DFT results

Compound  Symmetry  System  Method  Remark  Result  measured
orthorhombic yttrium niobium oxide YNb2O6 (010) surface  Pnma, #62  -  DFT-r2SCAN  -  specific surface energy 1.26 J m-2  -
RuTa2O7  C2/c  -  r2SCAN+rVV10  -  total magnetic moment per atom 0.00 μ_B/atom  -
triclinic cesium thallium iron oxide CsTlFe2O4  P1, #1  -  r2SCAN+rVV10  -  stabilization energy of the most stable spin configuration found, collinear or not, relative to the trial's own configuration 19.7 meV per magnetic atom; energy lowering due to spin noncollinearity with the structure frozen 14.8 meV per magnetic atom; angle between moments on the nearest non-collinearly aligned neighbours 153 deg; noncollinear (NCL) energy gain ΔE vs. the lowest collinear (CL) state 19.7 meV per magnetic atom; noncoplanar energy gain ΔE vs. the lowest collinear or coplanar spin arrangement 0.0 meV per magnetic atom; E_FM − E_min (minimum over collinear and non-collinear orders) 453 meV per magnetic atom  -
triclinic ReSi18N30H11  P1, #1  -  DFT-HSE06  -  theoretical bandgap 3.84 eV  -
orthorhombic vanadium ruthenium silicide VRu3Si2 (132) surface  Cmcm, #63  -  DFT-r2SCAN  -  specific surface energy 1.98 J m-2  -
hexagonal silver phosphide Ag4P3  P6/mmm, #191  -  r2SCAN+rVV10  -  average volume per atom 20.6 Å^3/atom  -
orthorhombic sodium cobalt oxide Na2CoO3  Cmc21, #36  -  r2SCAN+U  -  total magnetic moment per atom 0.00 μ_B/atom  -
cubic scandium gold silicide ScAuSi  F-43m, #216  -  DFT-r2SCAN  -  bulk elastic modulus 117 GPa  -
tetragonal manganese silicon nitride  I-42d, #122  -  DFT-r2SCAN  -  theoretical direct band gap 2.39 eV  -
hexagonal cesium cobalt bromide CsCoBr3  P63/mmc, #194  -  r2SCAN+rVV10  -  average volume per atom 30.2 Å^3/atom  -
rhombohedral thorium molybdenum technetium oxide ThMo2Tc3O14  R-3m, #166  -  r2SCAN+U  -  bulk elastic modulus 107 GPa  -
hexagonal Hf-Ta-Fe compound HfTaFe6  P-6m2, #187  -  DFT-r2SCAN  -  density ρ 10.63 g/cc; formation energy with respect to competing phases 66 meV atom⁻¹; E_coh 5.35 eV/atom; electronic density of states at the Fermi level N(E_F) 0.42 per eV per atom  -
cubic molybdenum rhenium silicide MoRe2Si  Fm-3m, #225  -  DFT-PBEsol  -  total magnetic moment per atom 0.00 μ_B/atom  -
cubic potassium tantalate (100) surface  Pm-3m, #221  -  DFT-PBEsol  may be polar  specific surface energy 1.43 J m-2  -
monoclinic silver ruthenium sulfide Ag3RuS8  P21/c, #14  -  optB86b-vdW  -  density ρ 5.15 g/cc; formation energy with respect to competing phases 22 meV atom⁻¹; electronic density of states at the Fermi level N(E_F) 0.36 per eV per atom  -
tetragonal In4SnSb2Se  I-42m, #121  start: r²SCAN  G0W0's levels and their symmetry (from r2SCAN, with HSE06's spin-orbit coupling)  -  G0W0 class margin 0.02 eV; E_inv (G0W0, negative for inverted bands) -0.02 eV  -
K3TlAt4  P63/mmc  -  DFT-HSE06  -  theoretical bandgap 3.61 eV  -
hexagonal scandium cobalt tin germanide Sc3Co3SnGe2  P-62m, #189  -  DFT-r2SCAN  -  total magnetic moment per atom 0.00 μ_B/atom  -
monoclinic indium tungsten oxide In2WO3  P21/c, #14  -  DFT-HSE06  -  density ρ 7.39 g/cc  -
monoclinic zirconium tin fluoride ZrSnF6  C2/m, #12  no spin  r2SCAN+rVV10  -  average volume per atom 13.3 Å^3/atom  ZrSnF6 (P2/c): volume 13.83 Å³/atom (295 K, diffraction)
monoclinic mercury niobium selenide HgNbSe3  C2, #5  -  r2SCAN+rVV10  -  density ρ 6.45 g/cc; formation energy with respect to competing phases 73 meV atom⁻¹; E_coh 3.76 eV/atom  -
orthorhombic zinc orthotellurate  Pna21, #33  -  DFT-r2SCAN  -  ΔE_f -1.46 eV/atom  -
trigonal copper nickel sulfide Cu2Ni3S4  P321, #150  -  r2SCAN+rVV10  -  density ρ 5.65 g/cc; formation energy with respect to competing phases 33 meV atom⁻¹; E_coh 4.30 eV/atom; electronic density of states at the Fermi level N(E_F) 0.17 per eV per atom  -
rhombohedral zinc manganese oxide Zn4MnO5  R3m, #160  -  r2SCAN+U  -  bulk elastic modulus 142 GPa  -